Computed values

Formula	Symmetry	System	Method	Remark	Result	observed
CsAgRuCl₆	P312	-	r2SCAN+rVV10	doubtful: the gap is so narrow that the bands may be crossed or inverted	calculated E_gap 0.07 eV	-
Fe₄Sb₄Se₃S	P1	-	r²SCAN	-	a-axis lattice constant 6.052 Å; lattice constant b 6.157 Å; lattice parameter c 6.158 Å; mass per unit volume 7.706 g/cc; average distance from each atom to its closest neighbor 2.370 Å; d_min(S–first shell) 2.222 Å	-
BiNbO₄	Cmc2₁	-	MACE-MPA-0 (machine-learned potential)	-	volume per atom 14.5 Å³/atom	BiNbO4 (P-1): volume = 13.55 Å³/atom (diffraction)
Sr₂CrTaO₆	P4/mbm	ferromagnetic (100) sheets with alternating magnetization	WC	doubtful: it includes the strain energy of another functional's geometry	energy relative to the FM-initialized state -215.6 meV per Cr atom	-
Mn₅Al₂C₃	R3̄m	-	PET-OMat-S (machine-learned potential)	-	incompressibility 164 GPa	-
Ba3La6CoCu2	P-31c	-	MACE-MPA-0 (machine-learned potential)	-	volume per atom 38.5 Å³/atom	-
Rb₂MoOCl₅	I4mm	(110) plane strained biaxially by +1%	DFT-LDA	-	magnetic moment 0.11 μB per atom	-
TeAs₂	P3̄m1	+1.5% strain along the [11̄00] axis, no transverse cell relaxation	MACE-MPA-0+D3(BJ) (machine-learned potential)	-	strain-induced change in total energy 1.636 meV/atom; uniaxial stress σ (positive in tension) 1.413 GPa	-
Hf₆GeAs₂	P6̄2m	P6̄2m-type order, 42% pairs of dissimilar atoms	GGA-PBEsol	-	electronic DOS in a window of about ±0.4 eV centered on the Fermi energy 0.495 states/eV per atom; relative energy vs. the P6̄2m ordering with 50% heteroatomic pairs 0.048 meV/atom	-
Y2ScIrIn3Sn2	Amm2	-	GGA-PBEsol	-	electronic DOS in a window of about ±0.2 eV centered on the Fermi energy 0.283 states/eV per atom; GH 48.55 GPa; aggregate Young's modulus Y (VRH) 121.7 GPa; ν (Hill average) 0.254; polycrystalline P-wave velocity 4.268 km s⁻¹; polycrystalline shear wave velocity 2.452 km s⁻¹	-
CuAgC₈N₆	Cm	-	rev-vdW-DF2	doubtful	me* 3.91 m0	-
Mg₂Hg₂SSe₃	P3m1	in the Mg₂Cd₂SSe₃ lattice	HSE	-	average distance from each atom to its closest neighbor 2.557 Å; avg. NN distance at the Hg site (4 neighbors) 2.623 Å	-
Mg5SnSe4Te2	Pmm2	-	PET-OMAD-S (machine-learned potential)	-	volume per atom 23.6 Å³/atom	-
Sr₂Zn₃Al₅	P4̄m2	(110) plane strained biaxially by -1.5%	HSE	-	calculated E_gap 0.00 eV	-
Na₂H₁₁PO₈	Pmn2₁	+3% strain applied along the [100] axis	PET-OMat-S+D3(BJ) (machine-learned potential)	-	lowest zone-center optical phonon frequency (negative if imaginary) 71.45 cm^-1	-
C₆H₆Te₆	P2₁/c	-	PBEsol+D3(BJ)	doubtful: it includes the strain energy of another functional's geometry	ΔEf 0.38 eV per atom	-
1T-VTe₂	-	ferromagnetic (101̄1) sheets with alternating magnetization	HSE06+D3(BJ)	-	magnetic moment 0.00 μB per atom	-
Cu₂MnSiSSe₃	Cm	in the Cu₂CdSiSSe₃ lattice	DFT-LDA	-	magnetic moment 0.62 μB per atom	-
GaAl₃P₃Bi	R3m	-	GGA-PBEsol	doubtful: the gap is so narrow that the bands may be inverted	me* 0.28 m0	-
K2NiF4-type La₂NiO₄	-	+4.5% strain applied along the [001] axis	r²SCAN	not the ground state; doubtful	electronic DOS in a window of about ±0.2 eV centered on the Fermi energy 0.195 states/eV per atom; spin polarization P close to the Fermi level -62.89 %	-
Ta₄CrW₃N₄	I4mm	(001) plane strained biaxially by -1.5%	HISS	-	electronic DOS in a window of about ±0.4 eV centered on the Fermi energy 0.207 states/eV per atom; ⟨σ∥⟩ (tension positive) -12.26 GPa	-
Ba3SnF2	Cmcm	at 1 GPa	optPBE-vdW	-	onset of the high-absorption region (α ≥ 10/μm) 1.054 eV; reflectance at 589 nm 42.90 %; RI at 589 nm 2.534; extinction coefficient at 589 nm 2.294; RI at 193 nm 0.793; extinction coefficient at 193 nm 0.605	-
C₈H₇BrO₂Ru	P1̄	under 2 GPa pressure	r2SCAN+D3(BJ)	-	volume per atom 10.4 Å³/atom	C8H7BrO2Ru (P-1) at ambient pressure: volume = 12.71 Å³/atom (298 K, diffraction)
CsCl-type NiMn	-	(001) plane strained biaxially by +1%	DFT-LDA	-	volume per atom 11.3 Å³/atom	unstrained NiMn (Pm-3m): volume = 13.23 Å³/atom (diffraction)
MnRuBr₆	C2/m	(010) plane strained biaxially by -0.8%	PBEsol+DMFT	-	largest long-lived d-shell local moment in the paramagnetic state 4.798 Bohr magnetons; largest equal-time local magnetic moment of any d shell 4.818 Bohr magnetons	-
Sr₂SiGeH₁₂	R3̄m	(0001)-plane biaxial strain: +2.4%, cell clamped out of plane	r²SCAN	-	calculated direct gap Eg,dir 2.586 eV	-
GaAl₄As₂Sb₃	I4̄m2	(001)-plane biaxial strain: -1.5%, cell clamped out of plane	GGA-PBEsol	-	orientationally averaged effective hole mass (harmonic average) 0.175 m0; strain-induced change in total energy 5.256 meV/atom; ⟨σ∥⟩ (tension positive) -2.136 GPa	-
NbCrPt₆	P4/mmm	-	r2SCAN+SOC	-	magnetic moment 0.46 μB per atom	-
Ag₂MnCl₄	I4̄	-	PET-OMat-S (machine-learned potential)	-	ΔEf -0.89 eV per atom	-
tetragonal CaTiO₃ perovskite	-	-0.75% strain applied along the [110] axis	MACE-MPA-0 (machine-learned potential)	-	strain-induced change in total energy 0.524 meV/atom; uniaxial stress σ (positive in tension) -1.955 GPa	-
Ti₅Ga₂N₃	R3̄m	-	r²SCAN	-	electronic DOS in a window of about ±0.2 eV centered on the Fermi energy 0.507 states/eV per atom	-
Ca₂AsH	P4/nmm	-	GGA-PBEsol	-	me* 0.57 m0	-